| Compound | Symmetry | System | Method | Remark | Result | observed |
|---|---|---|---|---|---|---|
| trigonal AlSb2PTe5 | P-3m1, #164 | P-3m1-type order, 0% pairs of dissimilar atoms | rev-vdW-DF2 | - | volume 28.5 Å³ per atom | - |
| alpha-Bi | - | - | PW91 | - | volume 36.7 Å³ per atom | volume 34.99 Å³/atom (4 K, diffraction) |
| ordered In0.5Ga0.5S | - | 2D form, both in-plane lattice constants changed by +0.5% | PBEsol | without LO-TO splitting | top optical phonon 330 cm⁻¹ | - |
| tetragonal ordered Hf0.25Zr0.75O2 | P-4m2, #115 | using the HfTi3O8 cell parameters | PBE | - | computed smallest direct gap 4.103 eV | - |
| trigonal ordered Cd0.5Zn0.5S | P3m1, #156 | biaxial ε_∥ = -1%, (0001) plane | PBEsol | - | energy relative to the unstrained cell 1.813 meV/atom; mean in-plane stress, positive in tension -1.165 GPa | - |
| orthorhombic Cs2LiVO4 | Cmc21, #36 | - | PBE+U | - | net moment 0.00 μB per atom | - |
| FePt2Ni | Cmmm | +2% biaxial strain in the (001) plane | EAM (force field) | - | energy relative to the unstrained cell 8.370 meV/atom; mean in-plane stress, positive in tension 5.327 GPa | - |
| tetragonal ordered Sr0.5Ca0.5MnBi2 | P4mm, #99 | [100] axis strained uniaxially by +1.2% | PBEsol | not the ground state; doubtful | density of states within about 0.2 eV of the Fermi level 0.645 states/eV per atom | - |
| trigonal ordered In0.5Ga0.5P0.5As0.5 | P3m1, #156 | ε = -3% along [0001], all other strain components zero | HSE06@PBE | - | computed band gap 0.87 eV | - |
| hexagonal LaAlGe | P-6m2, #187 | - | PBEsol | - | volume 23.4 Å³ per atom | LaAlGe (I41md): volume 23.23 Å³/atom (diffraction) |
| Ge6O | P-31m | at 10 GPa | GFN1-xTB (tight binding) | doubtful: it relaxed to a cell whose proportions differ from the given one's by over 8% | volume 16.9 Å³ per atom | - |
| rhombohedral ordered Pb3P0.5As1.5 | R-3m, #166 | biaxial ε_∥ = +1%, (0001) plane | rev-vdW-DF2 | - | energy relative to the unstrained cell 0.743 meV/atom; mean in-plane stress, positive in tension 0.340 GPa | - |
| orthorhombic ordered Hf0.75Zr0.25O2 | Pmm2, #25 | at 4 GPa | MACE-MPA-0+D3(BJ) (machine-learned potential) | without LO-TO splitting | top optical phonon 711 cm⁻¹ | - |
| orthorhombic FeCoF4 | Cmmm, #65 | ε = -2.4% along [010], all other strain components zero | vdW-DF-C09 | - | largest spin moment on one atom 3.718 μB | - |
| Na4CuNiF8 | I4/mcm | - | r2SCAN | - | net moment 0.21 μB per atom | - |
| GeSb2SeTe3 | - | 2D form, both in-plane lattice constants changed by -1.5% | PBEsol | - | hole mass (harmonic mean over directions) 0.253 m_e; energy relative to the unstrained cell 3.832 meV/atom; mean in-plane stress, positive in tension -1.922 N/m | - |
| orthorhombic FeCo2Mn | Pmmm, #47 | - | PET-OMat-S (machine-learned potential) | - | bulk modulus 110 GPa | - |
| monoclinic AgCrSnS4 | P2/m, #10 | - | PBEsol | - | energy of formation -0.45 eV per atom | - |
| trigonal ordered Ga0.75Al0.25Sb0.125As0.875 | P3m1, #156 | - | PBEsol | - | energy of formation -0.29 eV per atom | - |
| orthorhombic InB2N2P | Imm2, #44 | - | PBEsol | - | density of states within about 0.2 eV of the Fermi level 0.085 states/eV per atom | - |
| rhombohedral AgBiSbI | R3m, #160 | - | r²SCAN+D4 | - | lowest optical phonon at the zone centre (negative if imaginary) 36.23 cm⁻¹ | - |
| orthorhombic InGaAlSb3 | Imm2, #44 | [010]–[100] shear strain: +3% | PET-OMat-S (machine-learned potential) | without LO-TO splitting | top optical phonon 305 cm⁻¹ | - |
| trigonal InGaNBi | P3m1, #156 | - | rev-vdW-DF2 | - | volume 23.2 Å³ per atom | - |
| hexagonal Li4CTe6O | P-62m, #189 | - | PBE+D3 | - | energy of formation -0.23 eV per atom | - |